| formula | space group | case | method | remark | result | measured |
|---|---|---|---|---|---|---|
| hexagonal LaOs | P6$_{3}$/mmc | - | isotropic Eliashberg theory in PBEsol | - | superconducting temperature by isotropic Eliashberg theory 0.2 K | - |
| hexagonal SrRh$_{4}$Zn$_{6}$ | P$\bar{6}$m2 | wavelength: 633, thickness: 10 | PBEsol | - | chroma C* 6; share of sunlight that a flat surface absorbs 34 %; transmittance of daylight through a film 10 nm thick 28 %; width of the hyperbolic range of photon energy 0.00 eV; contrast of the reflectance between polarisations at 633 nm 1 points; mean absorption of a small sphere in water from 400 to 700 nm 19.8 μm² per μm³ | - |
| orthorhombic potassium iodide (KI) | Cmcm | - | G0W0@r2SCAN (with r2SCAN's spin-orbit coupling added) | - | theoretical least direct gap by G0W0 with spin-orbit coupling 5.98 eV; theoretical excess of the least direct gap over the band gap by G0W0 with spin-orbit coupling 0.07 eV | - |
| L12 TiPt$_{3}$ | Pm$\bar{3}$m | - | r2SCAN, at 300 K with vibrations | - | volume at 300 K with vibrations by r2SCAN 15.21 Å³ per atom | volume 14.80 Å³/atom (diffraction) |
| MoO3 | Cc | - | r²SCAN | - | largest coupling of a longitudinal thickness vibration 65.7 %; largest longitudinal piezoelectric strain coefficient 171.7 pC/N; largest longitudinal piezoelectric stress coefficient 4.18 C/m²; largest transverse coefficient e31,f of a clamped film 6.89 C/m²; largest longitudinal piezoelectric voltage coefficient 180.2 mV m/N; largest harvesting figure e31,f²/ε 62.1 GPa | - |
| ThTcSi | P4/nmm | - | PBEsol | - | resistivity at 300 K 44 μΩ cm | - |
| tetragonal TlPaO$_{4}$ | P4/nbm | - | r²SCAN | - | electronic permittivity 6.15; lowest optical vibration 50 cm⁻¹; highest vibration at Γ, with the longitudinal shift 623 cm⁻¹ | - |
| orthorhombic LiCaAg | Pnma | - | r²SCAN | - | net magnetic moment 0.0 μB per atom | - |
| orthorhombic LaAl$_{3}$P$_{4}$ | Ama2 | - | HSE06 | - | theoretical least direct gap 0.93 eV | - |
| orthorhombic Ra$_{2}$BaCaBi$_{2}$ | Immm | - | r2SCAN+rVV10 | - | volume 44 Å³ per atom | - |
| monoclinic CdBr$_{2}$Cl$_{4}$ | P2/m | - | PBE | - | theoretical least direct gap 1.23 eV | - |
| La2MgAl3 | R-3m | element: Al | PBE | - | field gradient Vzz at Al 1.60 10²¹ V/m²; asymmetry η of the gradient at Al 0.57; quadrupole coupling of ²⁷Al 5.67 MHz; frequency of ²⁷Al's highest NQR line 1.61 MHz | - |
| triclinic CsLiBe$_{2}$Cl$_{6}$ | P1 | gap: G0W0, wavelength: 157, thickness: 500 | r2SCAN+rVV10 with independent particles and G0W0's gap, at 157 nm | - | refractive index at 157 nm, if that lies below the direct gap 1.84; birefringence at 157 nm, if that lies below the direct gap 0.014 | - |
| orthorhombic PdCd$_{2}$ | Pnma | wavelength: 633, thickness: 10 | r²SCAN | - | least plasma energy over polarisations 5.42 eV; reflectance at 633 nm 82 %; plasmonic quality −ε1/ε2 at 633 nm 1.96; lightness L* 90; redness a* -2; yellowness b* 20 | - |
| rhombohedral La$_{2}$Ir$_{3}$Pt | R$\bar{3}$m | - | r²SCAN | - | net magnetic moment 0.0 μB per atom | - |
| trigonal LuInGa$_{2}$O$_{6}$ | P31m | - | r²SCAN | - | theoretical least direct gap 2.67 eV | - |
| hexagonal potassium hexafluorogermanate (K$_{2}$GeF$_{6}$) | P6$_{3}$mc | - | r²SCAN | - | bulk modulus 29 GPa | - |
| LuGe2Si | Cmcm | - | r2SCAN+rVV10 | - | volume 19 Å³ per atom | - |
| Li3AgS2 | Ibam | - | r2SCAN+rVV10 | - | energy above competing phases 13 meV/atom | - |
| InTe | R3m | - | HSE06 | - | theoretical band gap 1.0 eV | InTe (I4/mcm): band gap 0.22 eV (polycrystal, optical absorption) |
| hexagonal KSr$_{2}$Cu$_{2}$I$_{2}$ | P$\bar{6}$m2 | - | r²SCAN | - | net magnetic moment 0.0 μB per atom | - |
| trigonal NaGe$_{2}$HO | P$\bar{3}$m1 | - | r2SCAN+rVV10 | - | hole mass in the heaviest direction 29.01 mₑ; holes' distance to the next band at their edge 0.00 eV; electrons' least distance to the next band, among the states near their edge 0.05 eV; holes' least distance to the next band, among the states near their edge 0.00 eV; mean electron mass within the layers 0.07 mₑ | - |
| monoclinic LiTaMoO$_{6}$ | P2$_{1}$/c | gap: G0W0, wavelength: 285, thickness: 500 | r2SCAN with independent particles and G0W0's gap, at long wavelengths | - | long-wave refractive index by independent particles 2.40; long-wave birefringence by independent particles 0.059 | - |
| rhombohedral Li$_{2}$IrPd | R$\bar{3}$m | - | phonons alone in PBEsol, at 300 K | - | mean free path of electrons at 300 K 15.2 nm | - |
| trigonal thulium oxyselenide (Tm$_{2}$O$_{2}$Se) | P$\bar{3}$m1 | - | r²SCAN | 4f levels left out | theoretical band gap 2.5 eV | - |
| monoclinic LaO(IO$_{3}$) | Cc | - | r2SCAN+D4 | - | density 5.92 g/cm³ | - |
| trigonal LiPd$_{6}$ZnIn$_{4}$ | P$\bar{3}$m1 | - | r²SCAN | - | share of sunlight that a flat surface absorbs 25 %; plasmonic quality −ε1/ε2 at 633 nm 2.11; reflectance at 633 nm 76 %; transmittance of daylight through a film 10 nm thick 61 %; contrast of the reflectance between polarisations at 633 nm 0 points; ratio of the second-greatest to the greatest of the three principal plasma energies 1 | - |
| RaCd2As2 | P-3m1 | - | r2SCAN+rVV10 | - | volume 28 Å³ per atom | - |
| tetragonal ScNiC | P4$_{2}$/mmc | - | r2SCAN+rVV10 | - | formation energy -0.5 eV per atom | - |
| 2H-tin disulfide | - | - | r²SCAN | - | volume 24 Å³ per atom | - |
| YCd2 | P6/mmm | - | PBEsol | - | phonon-limited resistivity at 300 K along the best direction 20.03 μΩ cm; ratio of the highest to the lowest resistivity by direction 1.39; phonon-limited resistivity at 77 K by Ziman's formula 5.31 μΩ cm; rise of the phonon-limited resistivity with temperature at 300 K 0.34 % per K; Drude lifetime of the electrons at 300 K 7.3 fs; plasma energy in PBEsol 5.23 eV | - |
| PtBe12 | I4/mmm | - | r2SCAN+rVV10 | - | net magnetic moment 0.0 μB per atom | - |